Computed values

compound & symmetry & system & theory & remark & result & measured \\
\hline
AgAu & Pmmn & (010) surface, 8.1 Å thick film & PBE+D3(BJ) & - & workfunction 4.60 eV & - \\
PdTi$_{2}$Zn & P4mm & (110) surface, 9.0 Å thick film & GGA-PBEsol & - & density of states N(E) averaged over approximately E$_{F}$ ± 0.2 eV 0.809 states/eV per atom & - \\
Ir$_{3}$V & I4/mmm & - & optB88-vdW & doubtful: it includes the strain energy of another functional's geometry & enthalpy of formation -0.39 eV per atom & - \\
GeSSe & P3m1 & two-dimensional structure, thickness of 3 layers & HSE & doubtful: the step to a band edge, which was taken from another method's bands, may not hold here & calculated lowest direct bandgap 1.067 eV & - \\
GeSb$_{4}$Te$_{4}$ & P-3m1 & Pb atom occupying a Sb lattice site (Pb$_\text{Sb}$) (6-fold site), site fraction 1/16 & GGA-PBE & - & calculated HOMO-LUMO gap 0.000 eV & - \\
rock-salt ClCs & - & (001) surface, 13.8 Å thick film & GGA-PBEsol & - & E$_{vac}$ − E$_{CBM}$ 1.08 eV & - \\
Co & Fm-3m & (001) surface, 15.7 Å film & EAM (force field) & - & E$_{surf}$ 2.47 J/m^2 & Co (Fm-3m): mean surface energy = 2.282 J/m² (high temperature, near melting point) \\
chalcopyrite CdGeAs2 & I-42d & (110) surface, 4.2 Å film & HSEsol & - & calculated lowest direct bandgap 1.531 eV & bulk CdGeAs2 (I-42d): band gap = 0.56 eV (295 K, infrared transmission) \\